Calculated properties

| compound | symmetry | method | remark | magnetic moment [μB/atom] | experiment |
|---|---|---|---|---|---|
| As4Se2S | R-3m | r2SCAN+D4 | - | 0.00 | - |
| GdNi4In | F-43m | r2SCAN | the magnetic order is undecided | 1.12 | saturation moment per atom = 1.15 μB (powder, 2 K, SQUID magnetometry) |
| Ba4Y2Cu6NiO15 | Cmmm | r2SCAN | - | 0.00 | - |
| Bi3FeO6 | Cmc21 | r2SCAN+U | - | 0.00 | - |
| Cu8Ge3 | P21/m | r2SCAN+rVV10 | - | 0.00 | - |
| GaVO4 (gallium orthovanadate) | P2/c | HSE06 | - | 0.00 | - |
| Zr3NbN2 | Cmcm | r2SCAN | - | 0.00 | - |
| Sc2OsSi | Fm-3m | r2SCAN+rVV10 | - | 0.00 | - |
| LiAg5Cd4 | P-1 | r2SCAN | - | 0.00 | - |
| wurtzite LiBr | P63mc | HSE06 | - | 0.00 | - |
| Ag2GeO3 (silver metagermanate) | P212121 | r2SCAN+rVV10 | - | 0.00 | - |
| CdIn2Te4 | R-3m | r2SCAN+rVV10 | - | 0.00 | - |
| tusionite (MnSn(BO3)2) | - | r2SCAN+U | - | 0.00 | saturation moment per atom = 0.502 μB (powder, in a saturating field, 1.8 K, saturation magnetization in fields up to 14 T) |
| Cu2CdGeTe2Se2 | C2 | HSE06 | - | 0.00 | - |
| SrRhBi2 | Cmcm | r2SCAN+rVV10 | - | 0.00 | - |
| SrSbO2Cl | Cmcm | r2SCAN+rVV10 | - | 0.00 | - |